Calculated properties

Within DFT-PBEsol, Zr5Ge2Te4 (R-3m) is found to have a phonon-limited resistivity along the most conductive direction at 300 K of 81.15 μΩ-cm, a ρ$_{max}$/ρ$_{min}$ over crystal directions of 1.19, a resistivity due to phonon scattering at 77 K, calculated with Ziman's formula of 13.77 μΩ-cm, a temperature coefficient of the phonon-limited resistivity at 300 K of 0.361 % per K, an electron mean free time in the Drude model at 300 K of 10.0 fs and an unscreened plasma energy ħω_p calculated with the PBEsol functional of 2.39 eV.
Within DFT-r2SCAN, Sc3Te2S2 (C2/m) is found to have a formation energy per atom of -1.79 eV/atom.
Within r2SCAN+rVV10, a (110)-oriented Pt2Mo-type MoNi$_2$ surface (without spin polarization) is found to have a specific surface energy of 2.82 J/m2.
Within DFT-r2SCAN, TaNiB$_2$ (Pnma) is found to have a volume of 9.5 Å³ per atom. As measured, it has a volume of 9.58 Å³/atom (diffraction).
GaAlAsP (R3m) was studied in DFT-r2SCAN, where its lattice contribution to the thermal conductivity along a at 300 K (Boltzmann transport, r2SCAN functional) equals 51.76 W/m-K, its BTE-calculated b-direction phonon thermal conductivity κ$_{ph}$ at 300 K in r2SCAN equals 51.76 W/m-K, its lattice thermal conductivity κ$_L$ in the c direction at 300 K from the phonon BTE with the r2SCAN functional equals 45.46 W/m-K, its phonon mean free path at 50% cumulative lattice thermal conductivity at 300 K (BTE, r2SCAN) equals 283.8 nm, its mean κ$_{lat}$ at 300 K with no phonon–isotope scattering (r2SCAN phonon BTE) equals 51.03 W/m-K and its four-phonon contribution to the total scattering rate of heat-carrying phonons at 300 K (BTE, r2SCAN) equals 8.0 %.
Within DFT-r2SCAN, Ca$_2$Pd$_2$Pb (Immm) is found to have a volume of 23.5 Å³ per atom.
Within Boltzmann equation in r2SCAN+rVV10, Bi3ScS6 (R-3) is found to have a fractional contribution of intermode tunnelling to κ$_{ph}$ at T = 300 K from the phonon Boltzmann equation in r2SCAN of 24.00 %, a max-to-min anisotropy ratio of the phonon thermal conductivity at 300 K from r²SCAN BTE calculations of 1.14, a r2SCAN BTE phonon thermal conductivity κ$_{ph}$ in the direction of poorest heat conduction at 300 K of 1.25 W/m-K, an average phonon linewidth-to-frequency ratio at 300 K from the Boltzmann transport equation with r2SCAN of 5.40 % and an average lattice thermal conductivity at 300 K from the Boltzmann transport equation with r2SCAN of 1.36 W/m-K.
Within r2SCANh, titanite-type CaGe2O5 (C2/c) is found to have a net spin moment of 0.00 μ_B/atom.
Sc$_3$V$_2$Si$_3$ (P6$_3$/mcm) was studied in DFT-r2SCAN, where its density equals 4.00 g/cc, its formation energy with respect to competing phases equals 25 meV per atom, its cohesive energy E$_c$ equals 5.15 eV/atom and its D(E$_F$) equals 0.29 per eV per atom.
Within DFT-HSE06, Zn$_2$In$_2$O$_5$ (R3m) is found to have a calculated minimum vertical gap between the valence and conduction bands of 2.47 eV, a density of 6.29 g/cc and a formation energy with respect to competing phases of 86 meV per atom.
YAl$_3$N$_4$ (Cm) was studied in Boltzmann equation in r2SCAN, where its fractional contribution of intermode tunnelling to κ$_{ph}$ at T = 300 K from the phonon Boltzmann equation in r2SCAN equals 0.00 %, its max-to-min anisotropy ratio of the phonon thermal conductivity at 300 K from r²SCAN BTE calculations equals 2.26, its r2SCAN BTE phonon thermal conductivity κ$_{ph}$ in the direction of poorest heat conduction at 300 K equals 19.08 W/m-K, its average phonon linewidth-to-frequency ratio at 300 K from the Boltzmann transport equation with r2SCAN equals 0.60 % and its orientationally averaged κ$_{lat}$ at 300 K from r2SCAN equals 28.4 W/m-K.
Within DFT-r2SCAN, the (10-11) surface of Li3BiS3 (R-3) is found to have a specific surface energy of 0.40 J/m2.
TiSnO$_4$ (Cmmm) was studied in r2SCAN+U, where its formation energy per atom equals -2.62 eV/atom.
Ba$_3$GaN$_3$ (P6$_3$/m) was studied in DFT-r2SCAN, where its electronic contribution to the dielectric constant equals 6.81, its wavenumber of the lowest optical phonon at the Γ point equals 67 cm⁻¹, its max. Gamma-point phonon frequency (incl. LO/TO splitting) equals 583 cm⁻¹, its wavenumber of the lowest infrared-active vibration equals 102 cm⁻¹ and its Δn(0) equals 0.273.
beta-HfMo$_2$O$_8$ was studied in r2SCANh, where its electronic contribution to the dielectric constant equals 4.24, its wavenumber of the lowest optical phonon at the Γ point equals 70 cm⁻¹ and its max. Gamma-point phonon frequency (incl. LO/TO splitting) equals 1052 cm⁻¹.
Within DFT-r2SCAN, La$_2$Ni$_3$Ge (P$\bar{6}$m2) is found to have a formation energy per atom of -0.50 eV/atom.
CuGa$_5$Te$_8$ (P$\bar{4}$2m) was studied in r2SCAN+rVV10, where its incompressibility equals 39 GPa.
Within TASK, Hf2TiO6 (P42/mnm) is found to have an excess of the minimum direct energy gap over E$_g$ (DFT, TASK functional) of 0.00 eV.
Ruddlesden-Popper Ba$_2$ZrO$_4$ (I4/mmm) was studied in r2SCAN+rVV10, where its lattice contribution to the thermal conductivity along a at 300 K (Boltzmann transport, r2SCAN functional) equals 4.39 W/m-K, its BTE-calculated b-direction phonon thermal conductivity κ$_{ph}$ at 300 K in r2SCAN equals 4.39 W/m-K, its lattice thermal conductivity κ$_L$ in the c direction at 300 K from the phonon BTE with the r2SCAN functional equals 3.36 W/m-K, its phonon mean free path at 50% cumulative lattice thermal conductivity at 300 K (BTE, r2SCAN) equals 14.8 nm, its mean κ$_{lat}$ at 300 K with no phonon–isotope scattering (r2SCAN phonon BTE) equals 4.06 W/m-K and its four-phonon contribution to the total scattering rate of heat-carrying phonons at 300 K (BTE, r2SCAN) equals 15.0 %.
BaSi (Cmcm) was studied in optB86b-vdW, where its density equals 4.49 g/cc, its formation energy with respect to competing phases equals -26 meV per atom and its D(E$_F$) equals 0.32 per eV per atom. Experimentally, BaSi (Cmcm) has a density of 4.433 g/cm³ (X-ray).
The (0001) surface of Mo2C (P-31m) was studied in DFT-r2SCAN, where its specific surface energy equals 2.98 J/m2.
Within r2SCAN with the coupling to phonons, Zr$_6$C$_2$N (C2/m) (spin-orbit: if heavy) is found to have an electronic heat capacity coefficient calculated with r2SCAN, after any correction for spin-orbit interaction of 25.90 mJ/(mol K²).
Within G0W0 from r2SCAN, before the exciton, LiCl (P6$_3$mc) is found to have a calculated fundamental gap from G0W0 without electron–hole interaction of 9.37 eV.
Within DFT-r2SCAN, the (110) surface of Al2GeSe (I-42d) is found to have a specific surface energy of 0.73 J/m2.